Calculated properties

* YVO4 (I41/amd), at 1.5 GPa: PBEsol atomic volume 13.0 Å^3/atom; vs lab value: YVO4 (I41/amd) at ambient pressure: volume 13.28 Å³/atom (diffraction)
* In2Al2PSb3 (P3m1, no. 156): PBEsol atomic volume 29.4 Å^3/atom
* Ga2AsN (Cm, no. 8): PET-OMAD-S (machine-learned potential) atomic volume 16.1 Å^3/atom
* Sr3Ga2SnPb (Imm2, no. 44): r2SCAN+SOC atomic volume 31.3 Å^3/atom
* MoP (P-6m2), +2% biaxial strain in the (11-20) plane: OFR2 atomic volume 14.7 Å^3/atom; vs lab value: unstrained MoP (P-6m2): volume 14.35 Å³/atom (diffraction)
* HfPtSi (Imm2, no. 44): r2SCAN atomic volume 16.5 Å^3/atom; vs lab value: HfPtSi (Pnma): volume 15.91 Å³/atom (diffraction)
* corundum-type In2S3, at 4 gigapascals: N12 atomic volume 20.7 Å^3/atom; vs lab value: In2S3 (R-3c) at ambient pressure: volume 21.83 Å³/atom (diffraction)
* Mn3RhAs (P-4m2): LDA (remark: doubtful: it relaxed to a cell whose proportions differ from the given one's by over 8%) atomic volume 15.1 Å^3/atom
* MgSn2HgTe4 (P2/m, no. 10): PBEsol atomic volume 28.8 Å^3/atom
* LaPdZnGa2 (I-4m2, no. 119): HSE12+SOC atomic volume 19.8 Å^3/atom
* IrRhPt10 (I4/mmm, no. 139): vdW-DF3-opt2 atomic volume 15.1 Å^3/atom
* AgCu2PSe4 (I-42m, no. 121): r2SCANh atomic volume 21.7 Å^3/atom